DFT results

Within PBE+D3(BJ), a 2D sheet of Sb2Te3 (antimony telluride) is found to have a computed band gap of 0.78 eV.
zinc-blende CuCl (F-43m) (+2% uniaxial strain along [001]) was studied in PBE+D4, where its lowest optical phonon at the zone centre (negative if imaginary) equals 147.0 cm⁻¹.
Within PBEsol, altaite (lead telluride) ((001) in-plane biaxial strain of +2%, no out-of-plane cell relaxation) (remark: doubtful) is found to have a mean electronic relative permittivity of 28.41 and a long-wavelength refractive index (mean over directions) of 5.330. When unstrained PbTe (Fm-3m) is measured, the electronic permittivity is 32 and the refractive index is 5.63 (long-wavelength electronic limit).
hexagonal Ta2WN3 (P-62m, no. 189) was studied in PBEsol, where its density of states within about 0.2 eV of the Fermi level equals 0.489 states/eV per atom.
tetragonal MoMnB2 (I41md, no. 109) was studied in MACE-MPA-0 (machine-learned potential) (remark: without LO-TO splitting), where its highest zone-center phonon equals 740 cm-1.
rhombohedral MgIrAs2 (R3m, no. 160) (at 1.5 gigapascals) was studied in PBE, where its change in volume equals -2.047 %.
Within MACE-MPA-0+D3(BJ) (machine-learned potential), rhombohedral AlInGa2O6 (R3, no. 146) is found to have a shear modulus (Hill average) of 87.40 GPa, a Young's modulus (Hill average) of 228.4 GPa, an elastic constant C11 of 347.8 GPa, an elastic constant C12 of 159.9 GPa, an elastic constant C13 of 118.3 GPa and an elastic constant C33 of 297.3 GPa.
zinc-blende InAs (F-43m) (-1.2% biaxial strain in the (111) plane) was studied in GFN1-xTB (tight binding), where its volume equals 27.8 Å³/atom. In experiments on unstrained InAs (F-43m), the volume is 27.79 Å³/atom (diffraction).
Within PET-OMat-S (machine-learned potential), monoclinic Sc5YN6 (C2/m, no. 12) (+3% uniaxial deformation along [100]) is found to have an energy relative to the unstrained cell of 9.616 meV/atom and a uniaxial stress, positive in tension of 8.106 GPa.
Within PBE+D3(BJ), tetragonal SnZnO2 (P4mm, no. 99) is found to have an electron effective mass of 0.47 m_e.
Within r²SCAN+D3(BJ), monoclinic SiGe5N8 (Pm, no. 6) is found to have a computed band gap of 2.82 eV.
Within PET-OMAD-S+D3(BJ) (machine-learned potential), rhombohedral In2SeS (R3m, no. 160) (remark: without LO-TO splitting) is found to have a highest zone-center phonon of 269 cm-1.
hexagonal WMoO4 (P-6m2, no. 187) was studied in LDA (remark: doubtful: it includes the strain energy of another functional's geometry), where its formation energy equals -2.30 eV/atom.
Within LDA, tetragonal AgGaTe2 (silver gallium telluride) (I-42d, no. 122) is found to have a lowest optical phonon at the zone centre (negative if imaginary) of 32.08 cm⁻¹.
A sheet of In2SbF was studied in RPBE (remark: doubtful), where its electron affinity equals 3.36 eV.
Within LDA, Cu2SSe (P3m1) (-0.75% biaxial strain in the (0001) plane) is found to have a lattice constant a of 3.757 Å, a lattice constant c of 16.71 Å, a density of 5.808 g/cm³, a mean distance to the nearest neighbour of 2.240 Å, a shortest distance from Cu to its first shell of neighbours of 2.190 Å and a longest distance from Cu to its first shell of neighbours of 2.334 Å.